Relaxed structures from a DFT study of 2H-MoSe2 (P63/mmc) with Hf on 4.17% of the Mo sites (6.7×10²⁰ cm⁻³); bulk layered crystal, periodic array of neutral dopants, at the undoped r2SCAN+rVV10 lattice

They can include metastable forms, forms that only their symmetry keeps from distorting, and reference structures, such as a clean host or a free molecule. Many lattices were held, and may come from another functional.

A doped cell (1 Hf, 23 Mo and 48 Se atoms), relaxed in r2SCAN+rVV10 on the undoped crystal's lattice:
72
Lattice="9.916 -5.725 0 0 -11.45 0 0 0 -13.0926" pbc="T T T"
Se 3.342 -13.377 -11.486
Se 6.635 -13.37 -11.472
Se 1.738 -10.542 -11.498
Se 4.994 -10.514 -11.486
Se 8.267 -10.458 -11.486
Se 6.581 -7.653 -11.487
Se 3.288 -7.645 -11.472
Se 0.004 -7.538 -11.497
Se 4.929 -4.789 -11.486
Se 8.185 -4.817 -11.499
Se 1.657 -4.733 -11.486
Se 0.004 -1.884 -11.473
Mo 4.987 -12.418 -9.821
Mo 8.259 -12.342 -9.82
Mo 3.366 -9.565 -9.821
Hf 0.003 -9.541 -9.82
Mo 6.614 -9.541 -9.821
Mo 4.937 -6.693 -9.821
Mo 8.218 -6.717 -9.823
Mo 1.665 -6.618 -9.82
Mo 0.004 -3.787 -9.821
Mo 3.309 -3.816 -9.821
Mo 6.557 -3.84 -9.821
Mo 1.705 -0.991 -9.821
Se 3.341 -13.377 -8.156
Se 6.635 -13.37 -8.169
Se 4.994 -10.514 -8.156
Se 8.267 -10.457 -8.156
Se 6.583 -7.652 -8.157
Se 3.289 -7.645 -8.169
Se 4.929 -4.789 -8.156
Se 1.657 -4.732 -8.156
Se 0.003 -1.883 -8.17
Se 1.738 -10.543 -8.144
Se 0.004 -7.538 -8.143
Se 8.185 -4.819 -8.144
Se 4.958 -12.404 -4.934
Se 8.264 -12.404 -4.934
Se 0 -9.542 -4.935
Se 3.305 -9.542 -4.934
Se 6.611 -9.541 -4.933
Se 1.652 -6.679 -4.935
Se 4.958 -6.679 -4.934
Se 8.263 -6.679 -4.934
Se 0 -3.816 -4.934
Se 3.305 -3.816 -4.933
Se 6.611 -3.817 -4.934
Se 1.653 -0.954 -4.934
Mo 6.611 -13.358 -3.275
Mo 1.653 -10.496 -3.275
Mo 4.958 -10.496 -3.275
Mo 8.264 -10.496 -3.275
Mo 0 -7.633 -3.275
Mo 3.305 -7.633 -3.275
Mo 6.61 -7.633 -3.274
Mo 1.652 -4.771 -3.275
Mo 4.958 -4.771 -3.275
Mo 8.263 -4.771 -3.274
Mo 0 -1.908 -3.274
Mo 3.306 -1.908 -3.274
Se 4.959 -12.404 -1.615
Se 8.264 -12.404 -1.615
Se 0 -9.541 -1.614
Se 3.305 -9.542 -1.615
Se 6.611 -9.542 -1.615
Se 1.652 -6.679 -1.615
Se 4.957 -6.679 -1.615
Se 8.263 -6.679 -1.615
Se 0 -3.816 -1.615
Se 3.305 -3.816 -1.615
Se 6.61 -3.817 -1.615
Se 1.653 -0.954 -1.615
